Computed values

crystal & space group & system & theory & remark & IP [eV] & lab value \\
\hline
VSi2O6 & C2/c & (001) surface, 5.0 Å film & DFT (PBEsol) & - & 5.2 & - \\
monoclinic Ag1 S2 Sb1 (001) & P2/c, no. 13 & 10.8 Å film & HSEsol & - & 5.9 & - \\
tetragonal Ag1 Al1 Cd2 O4 (100) & I-42m, no. 121 & 10.1 Å film & hybrid DFT (HSE06) & - & 7.4 & - \\
tetragonal Ca3 N6 W2 (101) & I4/mmm, no. 139 & 7.6 Å film & DFT (r2SCAN) & - & 4.4 & - \\
monoclinic Ca2 Nb2 O7 (110) & C2/m, no. 12 & 5.5 Å film & hybrid DFT (HSE06) & - & 7.9 & - \\
trigonal Cd2 Pb1 S1 Te2 (11-20) & P3m1, no. 156 & 11.7 Å film & r2SCAN+SOC & - & 5.2 & - \\
tetragonal Pb1 S1 Se2 Sn2 (110) & I4/mmm, no. 139 & 11.8 Å film & DFT (PBEsol) & - & 4.1 & - \\
monoclinic Br2 H2 O2 Pb1 Sr1 (010) & Cm, no. 8 & 4.0 Å film & TM & - & 5.8 & - \\
orthorhombic Cd2 Se1 Te1 (010) & Pmn2$_{1}$, no. 31 & 8.9 Å film & HSE06@PBE & - & 5.9 & - \\
rock-salt BaPo (110) & - & 5.0 Å film & SCAN+rVV10 & - & 4.5 & - \\
trigonal Cd2 Hg1 Mg1 Te4 (11-20) & P3m1, no. 156 & 11.5 Å film & DFT (PBEsol) & - & 5.3 & - \\
CuMoO$_{4}$-III (001) & - & 5.8 Å film & hybrid DFT (HSE06) & not the ground state & 8.5 & - \\
In4Se3S & P2/m & sheet, 1 layer & r2SCAN+D3(BJ) & doubtful & 6.4 & - \\
monoclinic Pt1 S1 Se3 Sn1 & Cm, no. 8 & isolated sheet, 1 layer & HSE06+D3 & doubtful & 6.3 & - \\
anti-K2NiF4-type K$_{4}$OBr$_{2}$ (100) & - & 10.2 Å film & vdW-DF2 & - & 3.2 & - \\
orthorhombic C1 Ge9 (100) & Imm2, no. 44 & 7.7 Å film & r2SCAN+D3(BJ) & - & 4.7 & - \\
MoO2 & - & (111) film, about 8 Å thick, with S for the outermost O & MGGAC & doubtful & 6.1 & - \\
orthorhombic Ag1 S1 Se2 Sr1 Y1 (110) & Cmcm, no. 63 & 11.8 Å film & DFT (r2SCAN) & - & 5.2 & - \\
tetragonal Ac1 Na1 Pb2 S4 (100) & I4/mmm, no. 139 & 14.8 Å film & BEEF-vdW & - & 4.6 & - \\
Cs3K2AuAs2 & R-3m & (11-20) surface, 14.9 Å film & DFT (r2SCAN) & - & 2.2 & - \\
monoclinic Cd3 S4 Se2 Zn3 (100) & C2, no. 5 & 12.1 Å film & DFT (r2SCAN) & - & 6.2 & - \\
ZrS2 & Fd-3m & (001) surface, 10.3 Å film & DFT (PBEsol) & - & 5.9 & ZrS2 (P-3m1): ionisation energy 6.9 eV (single crystal, (001) face, photoemission threshold) \\
tetragonal La2 O5 Pd2 (101) & P4$_{2}$/m, no. 84 & 8.5 Å film & hybrid DFT (HSE06) & - & 5.4 & - \\
monoclinic O2 Y1 (010) & C2/m, no. 12 & 7.4 Å film & DFT (r2SCAN) & - & 4.3 & - \\